Q: What does DFT (r2SCAN) give for C11b molybdenum disilicide(001) surface (15.7 Å slab) (remark: doubtful)?
A: The density of states within about 0.2 eV of the Fermi level is 0.193 states/eV per atom.

Task: estimate the DFT (r2SCAN) result for titanium monosilicide(010) surface (Cmmm) (10.5 Å slab).
Answer: density of states within about 0.2 eV of the Fermi level 0.642 states/eV per atom

Task: estimate the DFT (LDA) result for LiMoC₂(112̄0) surface (R3̄m) (7.7 Å slab).
Answer: density of states within about 0.2 eV of the Fermi level 0.308 states/eV per atom

Task: estimate the DFT (LDA) result for SnGe (F-43m) (remark: doubtful).
Answer: density of states within about 0.2 eV of the Fermi level 0.073 states/eV per atom

Task: estimate the vdW-DF-cx result for L12 Fe₃Pt (Pm3̄m).
Answer: density of states within about 0.2 eV of the Fermi level 1.075 states/eV per atom, mean Fermi velocity 2.937 10⁵ m/s, spin polarisation near the Fermi level -65.47 % and largest spin moment on one atom 2.685 μB
Experimentally, Fe3Pt (Pm-3m) has an ordered moment of 2.7 μB (for Fe).

Q: What does DFT (PBEsol) give for HfNbCN(112̄0) surface (R3m) (6.3 Å slab)?
A: The density of states within about 0.2 eV of the Fermi level is 0.428 states/eV per atom.

Task: estimate the PBE+D3 result for Al₂Cu(010) surface (Cmcm) (17.5 Å slab).
Answer: density of states within about 0.2 eV of the Fermi level 0.344 states/eV per atom

Task: estimate the DFT (PBEsol) result for Si₂GeC(010) surface (Cm) (5.2 Å slab).
Answer: density of states within about 0.2 eV of the Fermi level 0.208 states/eV per atom

Task: estimate the DFT (PBE) result for a (100) film of RuP (about 8 Å thick).
Answer: density of states within about 0.2 eV of the Fermi level 0.792 states/eV per atom

Q: What does DFT (LDA) give for a (001)-oriented film of Ta₂NbGe₄Si₂ (~13 Å thick, indexed on the ordered crystal's axes, outermost Ge replaced by V)?
A: The density of states within about 0.2 eV of the Fermi level is 0.991 states/eV per atom, the spin polarisation near the Fermi level is -12.51 % and the largest spin moment on one atom is 0.450 μB.

Task: estimate the DFT (PBE) result for a (0001)-oriented film of Cu₃Sn (ca. 8 Å thick, outermost tin exchanged for rhodium) (remark: doubtful).
Answer: density of states within about 0.2 eV of the Fermi level 0.346 states/eV per atom

Q: What does DFT (PBEsol) give for the (110) surface of B2 WMo (Pm-3m) (8.9 Å film) (remark: doubtful: the k-mesh, or the interpolation on it, may be too coarse)?
A: The density of states within about 0.2 eV of the Fermi level is 0.861 states/eV per atom.

Q: What does DFT (PBE) give for CaSn(100) surface (Cmcm) (7.2 Å slab) (remark: doubtful)?
A: The density of states within about 0.2 eV of the Fermi level is 0.448 states/eV per atom.

Task: estimate the DFT (PBE) result for the (001) surface of RuO2 (P42/mnm) (6.2 Å film).
Answer: density of states within about 0.2 eV of the Fermi level 0.615 states/eV per atom

Task: estimate the DFT (LDA) result for TaNbW₂O₈(010) surface (Cmmm) (3.5 Å slab).
Answer: density of states within about 0.2 eV of the Fermi level 0.526 states/eV per atom

Q: What does DFT (LDA) give for Co₂GaAl(110) surface (P4/mmm) (6.0 Å slab)?
A: The density of states within about 0.2 eV of the Fermi level is 0.880 states/eV per atom.

Q: What does DFT (PBE) give for NiAg₃(111) surface (Pm3̄m) (6.8 Å slab) (remark: doubtful)?
A: The density of states within about 0.2 eV of the Fermi level is 0.519 states/eV per atom.

Task: estimate the DFT (PBEsol) result for PdPb₂(101) surface (I4/mcm) (6.7 Å slab).
Answer: density of states within about 0.2 eV of the Fermi level 0.762 states/eV per atom

Q: What does r2SCAN+D3(BJ)-ATM give for HfTiN₂ (Pmmn)?
A: The density of states within about 0.2 eV of the Fermi level is 0.320 states/eV per atom.

Task: estimate the DFT (PBEsol) result for HfZr₃ (P6̄m2).
Answer: density of states within about 0.2 eV of the Fermi level 0.977 states/eV per atom, mean Fermi velocity 3.069 10⁵ m/s, shear modulus (Hill average) 36.43 GPa, Young's modulus (Hill average) 97.69 GPa, elastic constant C11 155.8 GPa and elastic constant C12 71.89 GPa

Q: What does DFT (LDA) give for tetragonal tungsten disilicide?
A: The density of states within about 0.2 eV of the Fermi level is 0.087 states/eV per atom.

Q: What does DFT (PBE) give for NbMoAs₄(100) surface (C2/m) (12.6 Å slab)?
A: The density of states within about 0.2 eV of the Fermi level is 0.447 states/eV per atom.

Task: estimate the RPBE result for the (110) surface of IrNiSi2 (Pmm2) (4.5 Å film).
Answer: density of states within about 0.2 eV of the Fermi level 0.546 states/eV per atom

Task: estimate the RPBE result for CoFe (Cmmm).
Answer: density of states within about 0.2 eV of the Fermi level 0.785 states/eV per atom, mean Fermi velocity 3.974 10⁵ m/s, spin polarisation near the Fermi level -63.26 % and largest spin moment on one atom 2.678 μB
Experimentally, CoFe (CuZn type, Pm-3m) has an ordered moment of 3 μB (for Fe, ordered state).

Task: estimate the DFT (PBE) result for TiIrO₄ (Cmmm).
Answer: density of states within about 0.2 eV of the Fermi level 0.392 states/eV per atom, shear modulus (Hill average) 97.07 GPa and Young's modulus (Hill average) 257.5 GPa

Task: estimate the DFT (LDA) result for the (010) surface of orthorhombic MnCoSi (Pnma) (7.2 Å film).
Answer: density of states within about 0.2 eV of the Fermi level 0.768 states/eV per atom, spin polarisation near the Fermi level -30.14 % and largest spin moment on one atom 3.390 μB

Q: What does DFT (PBE) give for nickel monosulfide (Fm3̄m)?
A: The density of states within about 0.2 eV of the Fermi level is 0.649 states/eV per atom and the mean Fermi velocity is 6.956 10⁵ m/s.

Q: What does DFT (PBEsol) give for the (010) surface of PtNiCu2 (Cm) (7.9 Å film)?
A: The density of states within about 0.2 eV of the Fermi level is 0.954 states/eV per atom and the largest spin moment on one atom is 0.661 μB.

Task: estimate the DFT (PBE) result for Fe2P-type palladium silicide(101̄0) surface (22.4 Å slab).
Answer: density of states within about 0.2 eV of the Fermi level 0.215 states/eV per atom

Q: What does DFT (LDA) give for MnP (Pnma)?
A: The density of states within about 0.2 eV of the Fermi level is 1.046 states/eV per atom.

Q: What does DFT (PBE) give for the (001) surface of WCoB (Pnma) (9.8 Å film)?
A: The density of states within about 0.2 eV of the Fermi level is 0.637 states/eV per atom.

Task: estimate the PBE+D3(BJ) result for InSbTe₃ (C2/m) (remark: doubtful).
Answer: density of states within about 0.2 eV of the Fermi level 0.213 states/eV per atom